Computed values

formula  space group  case  theory  remark  result  experimental value
Ti4N4Cl3Br  No. 42  -  PBE0  -  theoretical band gap 2.33 eV  -
TaP  No. 109  -  r²SCAN  doubtful: the k-mesh, or the interpolation on it, may be too coarse  c-axis length 11.45 Å  a = 3.319, c = 11.341 Å (NbAs type)
AgCuAl2(11-20) slab  No. 187  d_slab = 8.5 Å  GGA-PBEsol  -  surface formation energy 1.13 J/m²  -
ScTaO4  Cmmm  neutral Sc-on-Ta antisite, under -1.6% of biaxial strain in the (001) plane ({001} on the underlying tetragonal axes), 24-atom cell  GGA-PBEsol  doubtful: the moment doesn't fit the electron count, so bands are partly filled on this k-mesh  theoretical largest spacing between adjacent energy levels near the Fermi level 3.194 eV; theoretical energy gap between occupied and unoccupied states 0.000 eV  -
Ni2Ge  P63/mmc  (10-10) surface, 6.9 Å film  GGA-PBEsol  -  work function Φ 4.80 eV  -
Ba2LaNbO6  No. 12  neutral oxygen vacancy (3-fold site), 30-atom supercell  GGA-PBE  doubtful: the moment doesn't fit the electron count, so bands are partly filled on this k-mesh  total magnetic moment per cell 0.695 μ_B; maximum spin magnetic moment on a single atom 0.065 μ_B  -
MgSn2GeO4  No. 6  -  optB88-vdW  -  hole conductivity effective mass (directional harmonic mean) 1.185 mₑ  -
SnGe3Se2Te2(010) slab  No. 8  d_slab = 8.2 Å  GGA-PBEsol  -  VBM depth below vacuum 4.65 eV  -
ordered LiCl0.75Br0.25  No. 166  -  GGA-PBEsol  -  hole conductivity effective mass (directional harmonic mean) 0.840 mₑ; VRH shear modulus G 23.85 GPa; E_Hill 57.56 GPa; C11 64.28 GPa; C12 16.70 GPa  -
Cu2GaAlO4  No. 164  neutral copper vacancy, vs. pure elements, 32 atoms/cell  GGA-PBE  -  formation energy E_f 0.99 eV  -
orthorhombic PtSi(100) slab  No. 62  d_slab = 11.2 Å  RPBE  doubtful: it includes the strain energy of another functional's geometry  surface formation energy 1.38 J/m²  -
ordered Mg0.5Zn0.5O  No. 156  fluorine substituting for oxygen (next to 3 Mg and 1 Zn), site fraction 1/18  LDA  -  theoretical largest spacing between adjacent energy levels near the Fermi level 1.595 eV; theoretical energy gap between occupied and unoccupied states 0.000 eV  Mg0.5Zn0.5O (alloy): band gap 4.5 eV (film, metastable solid solution)
ordered Sn0.5Ge0.5Te(010) slab  No. 8  d_slab = 8.6 Å  PET-OMat-S (machine-learned potential)  -  surface formation energy 0.19 J/m²  -
ordered InP0.5As0.5(11-20) slab  No. 166  d_slab = 7.8 Å  MS2  -  work function Φ 4.79 eV  -
Cu4Al  R-3m  -  GGA-PBEsol  -  V/N 12.1 Å^3/atom  -
BiSbS2I2  No. 26  nanosheet, 2-layer slab  HSE06@PBE  -  theoretical Eg (direct) 2.323 eV  -
GaAl2P2As  No. 8  -  r²SCAN  doubtful  electron effective mass 0.35 mₑ  -
Rb2LiFeF6  No. 164  -  MACE-MPA-0+D3(BJ) (machine-learned potential)  without LO-TO splitting  top zone-centre optical mode 563 cm^-1  -
Ta2NbSi6  No. 21  -  MACE-MPA-0 (machine-learned potential)  -  lowest zone-centre optic mode frequency (negative when imaginary) 123.8 cm^-1  -
rhombohedral LaGaO3  -  -  GGA-PBE  -  V/N 12.2 Å^3/atom  volume 11.91 Å³/atom (diffraction)
SnPtSe4  No. 10  nanosheet, 2-layer slab  rev-vdW-DF2  -  VBM depth below vacuum 5.48 eV  -
ordered Cd0.6Hg0.4Te(100) slab  No. 119  d_slab = 9.2 Å  GGA-PBEsol  -  surface formation energy 0.22 J/m²  -
Al3GaP4  P-43m  -  CHGNet 0.3.0 (machine-learned potential)  -  highest Γ-point phonon frequency of the simulation cell 264.8 cm^-1  -
ordered PbS0.2Se0.8(110) slab  No. 139  d_slab = 9.1 Å  GGA-PBEsol  -  theoretical band gap 0.67 eV  -